DFT results

Within GW (G0W0@PBE), CdHgS2 in P-4m2 (-0.75% biaxial strain in the (001) plane) is found to have a computed VBM–CBM gap of 0.72 eV.
Within WC, Cu1 In1 O2 in P6_3/mmc, hexagonal (lattice parameters set to CuScO2 values) is found to have a computed VBM–CBM gap of 0.69 eV.
C2 Si1 Ti1 in P3m1, trigonal was studied in DFT-LDA, where its computed VBM–CBM gap equals 1.02 eV.
Hf1 S4 Sn1 in Imma, orthorhombic was studied in PBE+rVV10L, where its computed VBM–CBM gap equals 0.32 eV.
Within HSE03, rosiaite-type NiSb2O6 in P-31m, trigonal is found to have a computed VBM–CBM gap of 2.85 eV. In the lab, NiSb2O6 (tetragonal trirutile, P42/mnm) shows a band gap of 3.2 eV (powder, nanostructure, UV-vis absorption).
Within TPSS, Al1 N2 Sc1 in Pna2_1, orthorhombic is found to have a computed VBM–CBM gap of 3.08 eV.
Ba1 O6 Sr1 Ti2 in P4/mmm, tetragonal (lattice parameters set to BaSrHf2O6 values) was studied in GGA-PBE, where its computed VBM–CBM gap equals 1.49 eV. In the lab, Ba0.5Sr0.5TiO3 (alloy, Pm-3m) shows an optical gap of 3.96 eV (film).
cubic perovskite CaSnO3 in Pm-3m was studied in GW (G0W0@PBE), where its computed VBM–CBM gap equals 3.54 eV. As measured, CaSnO3 (perovskite, Pnma) has an optical gap of 4.44 eV.
Within GGA-PBEsol, Pt7PdGeSi7 in Pm (+1.5% uniaxial strain along [001], other dimensions held) is found to have a computed VBM–CBM gap of 0.00 eV.
Within GW (G0W0@PBE), F2 Ge1 in P2_12_12_1, orthorhombic is found to have a computed VBM–CBM gap of 6.18 eV.
Within GW (G0W0@PBEsol), wurtzite SnC is found to have a computed VBM–CBM gap of 1.30 eV.
A 2D sheet of Au1 Cl1 (biaxial strain ε∥ = -1%) was studied in HSE, where its computed VBM–CBM gap equals 3.40 eV.